First-principles data

Calculations on rhombohedral AuInSSe (space group R3m) with PBE+D3(BJ) (remark: doubtful: it includes the strain energy of another functional's geometry) yield a heat of formation of -0.3 eV per atom.

With DFT (PBE), we obtain for cubic gallium monophosphide (space group F-43m) (keeping the InP lattice) a nearest-neighbor distance averaged over all atoms of 2.580 Å and a mean bond length between the Ga site and its 4 nearest neighbours of 2.580 Å.

Experiment gives Mg2Ge (Fm-3m) a formation enthalpy of -115 kJ/mol (298 K, derived from thermodynamic data). Calculations on Mg2Ge (space group P63/mmc) with DFT (PBEsol) yield a heat of formation of -0.1 eV per atom.

With DFT (PBE), we obtain for rhombohedral Co3NiSi4 (space group R3) (biaxially strained by -1.5% in the (0001) plane) a DOS within ~0.2 eV of E_F of 0.405 states/eV per atom and an average in-plane stress (tensile positive) of -6.300 GPa.

Calculations on InI (space group Cmcm) (+1.6% uniaxial strain along [010]) with r2SCAN+D3(BJ) yield a m_e* of 0.25 mₑ.

Calculations on SnCuO2 (space group P4/nmm) with rev-vdW-DF2 yield a cell volume per atom of 16 Å³ per atom.

When Sb2S3 (Pnma) is measured, the smallest direct gap is 1.72 eV (single crystal, direct, optical absorption). With DFT (PBE), we obtain for Sb2S3 (space group R-3m) a calculated minimum direct band gap of 0.203 eV.

Calculations on WC-type molybdenum monophosphide with r2SCAN meta-GGA yield a heat of formation of -0.7 eV per atom.

With vdW-DF2, we obtain for rhombohedral MoSeTe (space group R3m) (remark: without LO-TO splitting) a maximum zone-center phonon frequency (no LO-TO splitting) of 280 1/cm.

Calculations on tetragonal LiBeBi (space group P4/nmm) with WC yield a m_e* of 0.30 mₑ.

Calculations on tetragonal SrPbZr2O6 (space group I-42m) (uniaxial strain ∥ [100]: +3%, transverse dimensions constant) with SevenNet-0 (machine-learned potential) yield an energy relative to the unstrained structure of 8.851 meV/atom and an axial stress under uniaxial loading (tensile positive) of 6.389 GPa.

Calculations on GaSe (space group Fm-3m) with PBE+D3(BJ) yield a DOS within ~0.2 eV of E_F of 0.405 states/eV per atom and an average band velocity magnitude at E_F of 9.994 10⁵ m/s.

Calculations on tetragonal BaFe2HfO6 (space group P4/mmm) with DFT (PBEsol) yield a total magnetic moment per atom of 0.4 μ_B/atom.

With SevenNet-l3i5 (machine-learned potential), we obtain for trigonal Sn2CdS3 (space group P-3m1) a wavenumber of the lowest-lying optical phonon at the Brillouin zone centre (negative if imaginary) of -26.48 1/cm.

With PBEsol+SOC, we obtain for trigonal Pb3C2Ge (space group P3m1) (at 3 GPa) a calculated band gap of 0.0 eV.

Calculations on orthorhombic Sr2ZrSnO6 (space group Pmm2) with revTPSS (remark: doubtful: it includes the strain energy of another functional's geometry) yield a heat of formation of -2.8 eV per atom.

With r2SCAN0, we obtain for trigonal In3Al3N5P (space group P3m1) (biaxially strained by +1.5% in the (0001) plane) a calculated band gap of 0.8 eV.

With revPBE, we obtain for trigonal Sn2SSeTe2 (space group P3m1) a calculated band gap of 0.0 eV.

Measurements on LiF (Fm-3m) find a static permittivity of 9.27 (293 K, at 1 MHz). Calculations on LiF (space group Fm-3m) with DFT (PBEsol) yield a total (electronic + ionic) dielectric constant of 9.

With PET-MAD-S 1.6 (machine-learned potential), we obtain for trigonal InGaAlN3 (space group P3m1) (uniaxial strain ∥ [0001]: +2.4%) an energy relative to the unstrained structure of 6.624 meV/atom and an axial stress under uniaxial loading (tensile positive) of 7.239 GPa.

With r2SCAN meta-GGA, we obtain for ilmenite sodium metaantimonate (space group R-3) (biaxially strained by +1% in the (0001) plane) a hole effective mass (harmonic mean over directions) of 4.412 mₑ, an energy relative to the unstrained structure of 2.383 meV/atom and an average in-plane stress (tensile positive) of 2.908 GPa.

With DFT (PBEsol), we obtain for rhombohedral Nb5C2N3 (space group R-3m) (biaxially strained by -1.2% in the (0001) plane) a lattice strain perpendicular to the (0001) planes of 1.190 %.

With LAK, we obtain for monoclinic Pt4GeSi3 (space group Pm) a DOS within ~0.2 eV of E_F of 0.228 states/eV per atom.

Experiment gives unstrained GeS (Pnma) a band gap of 1.8 eV (300 K). With PBEsol0, we obtain for rhombohedral germanium(II) sulfide (space group R3m) (uniaxial strain ∥ [0001]: -1%) (remark: doubtful: the step to a band edge, which was taken from another method's bands, may not hold here) a calculated band gap of 0.7 eV.

Calculations on orthorhombic SrSnO3 (space group Pnma) (+1% uniaxial strain along [010]) with DFT (PBE) yield a m_e* of 0.40 mₑ.

In the lab, SnS (Pnma) shows a smallest direct gap of 1.3 eV (orthorhombic, bulk). Calculations on α-stannous sulfide (space group Pnma) with HSE06 hybrid DFT yield a calculated minimum direct band gap of 1.418 eV.

With DFT (PBEsol), we obtain for tetragonal Fe5Co4Pd (space group P4/mmm) (+1% equibiaxial strain in (001), other strain components zero) (remark: doubtful) an energy relative to the unstrained structure of 2.874 meV/atom.

As measured, unstrained CsF (Fm-3m) has a volume of 27.11 Å³/atom (diffraction). Calculations on rocksalt caesium fluoride (biaxially strained by +1.5% in the (001) plane) with rev-vdW-DF2 yield a cell volume per atom of 28 Å³ per atom.

Experiment gives unstrained Cs2TeCl6 (Fm-3m) an optical gap of 2.51 eV (powder, optical absorption edge). Calculations on vacancy-ordered double perovskite cesium hexachlorotellurate(IV) (space group Fm-3m) (uniaxial strain ∥ [110]: -0.8%) with RPBE+D3(BJ) yield a calculated band gap of 2.8 eV.

With vdW-DF-C09, we obtain for orthorhombic ZrWMo (space group Imma) (biaxially strained by -0.5% in the (001) plane) a DOS within ~0.2 eV of E_F of 0.505 states/eV per atom, an energy relative to the unstrained structure of 0.798 meV/atom and an average in-plane stress (tensile positive) of -1.430 GPa.

With PBE+D3(BJ), we obtain for hexagonal W3MoSe8 (space group P-6m2) (+1% equibiaxial strain in (0001), other strain components zero) a hole effective mass (harmonic mean over directions) of 0.845 mₑ, an energy relative to the unstrained structure of 2.705 meV/atom and an average in-plane stress (tensile positive) of 2.251 GPa.

As measured, BaCO3 (witherite, Pnma) has a formation enthalpy of -1213 kJ/mol, or -2.5144 eV/atom (298 K). With PBE+D4, we obtain for monoclinic barium carbonate (space group C2/m) (remark: doubtful: it includes the strain energy of another functional's geometry) a heat of formation of -2.3 eV per atom.